ZnMn2SnO6 (R3) / B1WC / cell volume per atom: 10.6 Å³ per atom
Al1 Ti2 W1 (Fm3̄m, cubic) / MS2 / cell volume per atom: 15.8 Å³ per atom
Ag2 Ga1 Sr1 (R3̄m, rhombohedral), uniaxial [11̄00] strain of +1.6% / HSE06 / cell volume per atom: 25.3 Å³ per atom
Cu1 Hf1 O3 (R3c, rhombohedral) / r2SCAN / cell volume per atom: 11.3 Å³ per atom
Mg1 O3 Zn2 (Immm, orthorhombic) / r2SCAN / cell volume per atom: 10.6 Å³ per atom
O4 Sn1 Ti1 (I4̄m2, tetragonal) / LDA / cell volume per atom: 12.4 Å³ per atom
Zn3Se2S (Cmc21) / Stillinger-Weber (force field) / cell volume per atom: 21.9 Å³ per atom
Ba1 Pd1 Sr3 (Pm3̄m, cubic) / LDA / cell volume per atom: 41.8 Å³ per atom
Cu1 I2 Rb3 (Immm, orthorhombic) / LDA+U / cell volume per atom: 42.9 Å³ per atom
hcp V (P63/mmc) / LDA / cell volume per atom: 12.9 Å³ per atom [experiment: V (Im-3m): volume = 13.73 Å³/atom (diffraction)]
N1 Zr2 (R3̄m, rhombohedral) / HISS / cell volume per atom: 16.2 Å³ per atom
Ge1 La2 Mg1 O6 (R3̄, rhombohedral), under 5 GPa pressure / r2SCAN / cell volume per atom: 11.4 Å³ per atom
SnReS3Se (P3m1) / vdW-DF3-opt1 / cell volume per atom: 20.4 Å³ per atom
Ba2PdCuSb2 (P-6m2) / PBEsol / cell volume per atom: 28.6 Å³ per atom
tin(II) iodide (P3m1, trigonal) / r2SCAN+rVV10 / cell volume per atom: 40.7 Å³ per atom
MgTaPt2 (P4/mmm) / SCAN+rVV10 / cell volume per atom: 15.2 Å³ per atom
Cd2 Mg1 S3 (P3̄m1, trigonal), +3% (0001) biaxial strain / LDA / cell volume per atom: 19.1 Å³ per atom
CuSbSe (Pmn21) / r2SCAN / cell volume per atom: 21.4 Å³ per atom
KNaMg2Bi2 (P4mm) / LDA / cell volume per atom: 29.7 Å³ per atom
InAl3SbAs3 (P3m1) / r2SCAN / cell volume per atom: 25.8 Å³ per atom
Ca1 Pb1 Sr2 Te4 (P2/m, monoclinic) / PBEsol / cell volume per atom: 34.3 Å³ per atom
Hf1 Pd2 Ti1 W2 (Imm2, orthorhombic), uniaxial [010] strain of +2.25% / r2SCAN / cell volume per atom: 17.2 Å³ per atom
AlNbO4 (I-4m2) / r2SCAN / cell volume per atom: 11.4 Å³ per atom
Ir1 Rh1 Ta1 Zn1 (I4̄m2, tetragonal), uniaxial [001] strain of +1.5% / LDA / cell volume per atom: 14.3 Å³ per atom